| formula | symmetry | case | functional | remark | result | observed |
|---|---|---|---|---|---|---|
| orthorhombic cesium cobalt sulfide (CsCoS2) | Immm | - | PBEsol | - | DOS near EF (about ±0.4 eV) 0.777 states/eV per atom; DOS spin polarization near EF -11.49 %; maximum atom-resolved spin moment 0.455 μB | - |
| Zn4SeTe3 | Pmm2 | - | PBEsol | without LO-TO splitting | ω_max(Γ) 207 cm^-1 | - |
| tetragonal silver tin antimonide (Ag4SnSb) | P4/mmm | +1% biaxial strain in the (110) plane | r2SCAN | - | lattice parameter along the a axis 3.775 Å; lattice parameter c 8.630 Å; mass density 9.075 g/cm^3; average distance from each atom to its closest neighbor 2.865 Å; distance from tin to the closest atom in its first coordination shell 2.855 Å; largest Sn–ligand distance in the first coordination shell 3.060 Å | - |
| orthorhombic tungsten vanadium telluride (WVTe4) | Amm2 | - | r2SCAN+rVV10 | - | maximum atom-resolved spin moment 1.249 μB | - |
| InGaSSe | R3m | - | r2SCAN+D4 | - | E_form -0.67 eV per atom | - |
| TaIrPtAl | R3m | on the lattice of TaIrCoAl | PBEsol | - | DOS near EF (about ±0.4 eV) 0.804 states/eV per atom; maximum zone-centre vibrational frequency of the computational cell 317.4 cm^-1 | - |
| rhombohedral ordered In0.75Ga0.25Sb | R3m | - | PBEsol | - | E_form -0.07 eV per atom | - |
| Sc2YGaN4 | C2/m | - | r2SCAN+SOC | - | E_form -1.52 eV per atom | - |
| NaZr2PTe2 | R-3m | - | TPSS | - | DOS near EF (about ±0.2 eV) 0.291 states/eV per atom | - |
| SrPbSO6 | P312 | - | LDA | - | computed band gap 1.62 eV | - |
| 4H-SiC | P63mc | -1.2% biaxial strain in the (0001) plane | EDIP (force field) | - | E(ε) − E(0) 4.853 meV atom⁻¹; mean in-plane stress (negative in compression) -6.330 GPa | - |
| monoclinic indium gallium aluminum nitride (InGaAlN3) | Cm | - | r2SCAN | - | mean atomic volume 12.3 Å3/atom | - |
| Cu2MoBr6 | R-3 | -1.2% biaxial strain in the (0001) plane | r2SCAN | - | DOS near EF (about ±0.2 eV) 0.544 states/eV per atom; DOS spin polarization near EF 98.46 %; maximum atom-resolved spin moment 1.984 μB | - |
| cubic ScZrW4 intermetallic | F-43m | -1.5% biaxial strain in the (111) plane | PBEsol | - | lowest optical-branch frequency at the BZ center (negative for an imaginary mode) 129.8 cm^-1 | - |
| AlCu2Mn Heusler alloy | - | - | HISS | - | mean atomic volume 13.7 Å3/atom | volume = 13.17 Å³/atom (diffraction) |
| RuPtNiAl3 | P4mm | - | r2SCAN+rVV10 | - | DOS near EF (about ±0.2 eV) 0.275 states/eV per atom; Drude plasma energy ħω_p averaged over directions 5.356 eV; intraband plasma frequency ωp (E ∥ ab) 6.061 eV; intraband plasma energy for polarisation parallel to the c axis 3.549 eV; ⟨ρλ⟩ (orientational average) 13.11 10⁻¹⁶ Ω m²; product of resistivity and electron mean free path in the ab plane 10.07 10⁻¹⁶ Ω m² | - |
| rhombohedral NaSbSSe | R3m | - | PBEsol | doubtful | one-third of the trace of the high-frequency dielectric tensor 11.00; isotropically averaged refractive index n(λ → ∞) 3.316 | - |
| rhombohedral sodium cerium sulfide (NaCeS2) | R-3m | on the lattice of NaCeSe2 | LDA | - | lowest optical-branch frequency at the BZ center (negative for an imaginary mode) 85.04 cm^-1 | - |
| tetragonal gold copper tin antimonide (Au2Cu2SnSb) | I4mm | +2% biaxial strain in the (001) plane | PBEsol | without LO-TO splitting | ω_max(Γ) 188 cm^-1 | - |
| trigonal Tl2S (dithallium sulfide) | P-3m1 | - | HSE06 | - | computed minimum vertical band gap 0.858 eV | Tl2S (R-3): band gap = 1.0 eV (approximate) |
| La2O2Te | P-3m1 | - | TM | - | harmonic mean of the directional hole effective masses 0.556 m_e | - |
| Sr2CaSb2 | Cmc21 | - | PBEsol | - | lowest optical-branch frequency at the BZ center (negative for an imaginary mode) 52.03 cm^-1 | - |
| trigonal LaH2I | P-3m1 | - | r2SCAN+D3(BJ) | - | electron band mass 1.03 m_e | - |
| cubic platinum aluminum germanide (PtAlGe) | F-43m | on the lattice of PtAlSn | PET-OMAD-S (machine-learned potential) | without LO-TO splitting | ω_max(Γ) 202 cm^-1 | - |
| Li3AgCl4 | R3m | - | TM | - | mean atomic volume 21.0 Å3/atom | - |
| monoclinic PtSeSO8 | Cm | - | r2SCAN+D3(BJ) | doubtful: two programs disagree under rVV10 | harmonic mean of the directional hole effective masses 4.594 m_e | - |
| trigonal MoTiSi3C5 | P3m1 | - | HSE06 | - | mean atomic volume 11.3 Å3/atom | - |
| YZnGa | P63mc | - | MS2 | - | E_form -0.65 eV per atom | - |
| YMn2O6 | P-31m | - | PBEsol | - | E_form -2.23 eV per atom | - |
| Na2LiMoF6 | Fm-3m | - | LDA | - | mean atomic volume 11.8 Å3/atom | - |
| Cd3Mg3S4Te2 | P3m1 | - | PET-OMat-S (machine-learned potential) | - | elastic stiffness constant C44 12.53 GPa; VRH Poisson's ratio 0.349; polycrystalline longitudinal elastic wave velocity vl 4.065 km/s; S-wave velocity of the polycrystalline material 1.959 km/s; θD^el 215.9 K | - |
| LiZn2InSe4 | I-42m | - | PBEsol | without LO-TO splitting | ω_max(Γ) 387 cm^-1 | - |